Simulation summary

According to MS2, hexagonal BaAgSn [P6̄m2] has a density of states within about 0.2 eV of the Fermi level of 0.513 states/eV per atom and a mean Fermi velocity of 4.788 10⁵ m/s.

According to HSE06, tetragonal Rh₅Ru [P4/mmm] has a density of states within about 0.2 eV of the Fermi level of 0.835 states/eV per atom.

According to AM05, hexagonal Ti₂S [P6₃/mmc] (on the lattice of Zr2S) has a density of states within about 0.2 eV of the Fermi level of 0.997 states/eV per atom.

At the HISS level, cubic ZrAuCuAl [F4̄3m] (on the lattice of ZrNiCuAl) shows a computed band gap of 0.00 eV.

At the HSE06 level, W2NbMo5 [C2/m] shows an energy of formation of -0.06 eV/atom.

According to r2SCAN, cubic Ti₃Ga [Pm3̄n] has a volume of 16.2 Å³/atom. Experiment gives Ti3Ga (P63/mmc) a volume of 16.54 Å³/atom (diffraction).

According to r2SCAN, cubic Rb₂NaCaF₆ [Fm3̄m] (at 6 GPa) (remark: without LO-TO splitting) has a top optical phonon of 498 cm-1.

According to r2SCAN, monoclinic CuAg₂C₃N₃S₃ [Cm] (+1.2% biaxial strain in the (001) plane) has a volume of 20.9 Å³/atom.